[RPBE] orthorhombic Mg1 Se4 Sn1 Sr1 (space group #43): lattice constant a = 22.525 Å, lattice constant b = 22.793 Å, lattice constant c = 13.734 Å [observed: a = 21.76, b = 21.858, c = 13.406 Å (293 K, diffraction, on the paper's own axes)]
[r2SCAN+rVV10, corrected for spin-orbit coupling] rhombohedral KIO3: formation energy = -1.0 eV per atom [observed: KIO3 (P1): formation enthalpy -501.4 kJ/mol (298 K)]
[PET-OMAD, Reuss's bound at 300 K, on a structure that the potential relaxed and DFT didn't] orthorhombic N1 Na1 O2 (space group #44): bulk modulus = 17 GPa [observed: bulk modulus 21.9 GPa (single crystal, X-ray diffraction in a diamond anvil cell)]
[SCAN] orthorhombic C2 Cr3 (space group #62): lattice constant a = 5.537 Å, lattice constant b = 2.785 Å, lattice constant c = 11.454 Å [observed: a = 5.533, b = 2.829, c = 11.472 Å (diffraction, on the paper's own axes)]
[PBE+D3] orthorhombic In1 Na1 O6 Te2 (space group #61): calculated least direct gap = 3.00 eV
[BEEF-vdW] beta′-Ni2TiAl: volume = 13 Å³ per atom
[revPBE] cubic Cs2 I6 Sn1 (space group #225) (remark: the highest of several): LO phonon at Γ = 158 cm⁻¹
[r2SCAN+D4] scheelite-type CaMoO4 (space group I41/a): bulk modulus = 87 GPa [observed: bulk modulus 81.5 GPa (single crystal, 298 K, Reuss value from single-crystal elastic constants)]
[revPBE+D3] Heusler Mn2VAl (space group #225): lattice constant a = 5.728 Å [observed: a = 5.932 Å (L2_1)]
[B3LYP] zinc-blende InP (space group #216): static dielectric constant = 13 [observed: static permittivity 12.4 (cubic)]
[r2SCAN+D4] orthorhombic LaInO3 (space group Pnma): lattice constant a = 5.936 Å, lattice constant b = 8.230 Å, lattice constant c = 5.723 Å [observed: a = 5.932, b = 8.214, c = 5.718 Å (powder XRD, on the paper's own axes)]
[LAK] fluorite CdF2 (space group Fm-3m): isotropic shear modulus = 37.9 GPa, isotropic Young's modulus = 102 GPa, isotropic Poisson's ratio = 0.352, elastic constant C11 = 194 GPa, elastic constant C12 = 76.5 GPa, elastic constant C13 = 76.5 GPa [observed: shear modulus 33 GPa, Poisson's ratio 0.36 (fluorite, 295 K, Hill average of single-crystal constants, ultrasonic pulse), C11 182.7 GPa, C12 66.2 GPa (fluorite, single crystal, 295 K)]
[r2SCAN+rVV10, corrected for spin-orbit coupling] Na2WO4 (space group Fd-3m): calculated least direct gap = 5.71 eV
[r2SCAN] cubic Ni1 Sb1 Ti1 (space group #216): lattice constant a = 5.917 Å [observed: a = 5.872 Å (diffraction)]
[PBE] cubic perovskite KMnF3 (space group #221): formation energy = -2.6 eV per atom
[PBE] NaCl-type KBr: static dielectric constant = 6 [observed: static permittivity 4.88 (300 K)]